MgMoF6 (space group P-31c), +1.6% biaxial strain in the (0001) plane; HSE06; computed E_gap 2.22 eV
Co2PtSiGe (space group Amm2), at 2 GPa; PBEsol; computed E_gap 0.00 eV
trigonal Pb2Sn4Se5Te (space group P3m1, trigonal); r²SCAN; computed E_gap 0.28 eV
AgCu3Au3 (space group I4mm); r²SCAN; computed E_gap 0.00 eV
tetragonal RbMnSb (space group P4/nmm, tetragonal), lattice parameters set to RbMnBi values; LDA; computed E_gap 0.66 eV
RbZn4As3 (space group P4/mmm), -0.5% biaxial strain in the (001) plane; PBEsol; computed E_gap 0.00 eV; vs experiment: unstrained RbZn4As3 (P4/mmm): band gap = 0.58 eV (polycrystal, Arrhenius fit of intrinsic resistivity above 595 K)
orthorhombic WNbTe4 (space group Cmm2, orthorhombic); r2SCAN+rVV10; computed E_gap 0.00 eV
UAgSb2 (space group P4/nmm); HSE06; computed E_gap 0.00 eV
tetragonal MgPbP2 (space group I-42d, tetragonal), +1.6% uniaxial deformation along [001]; r2SCANh; computed E_gap 1.20 eV
tetragonal Cs2InH5 (space group P4/mmm, tetragonal), +2% uniaxial deformation along [110]; mTASK (remark: doubtful: the differences between the cells may be largely numerical noise or rounding); computed E_gap 4.86 eV
trigonal Ac2O3 (space group P-3m1, trigonal); HSE06; computed E_gap 4.98 eV
wurtzite-stannite Cu2CdGeS4; HSE06; computed E_gap 1.79 eV; vs experiment: band gap = 2.05 eV (orthorhombic)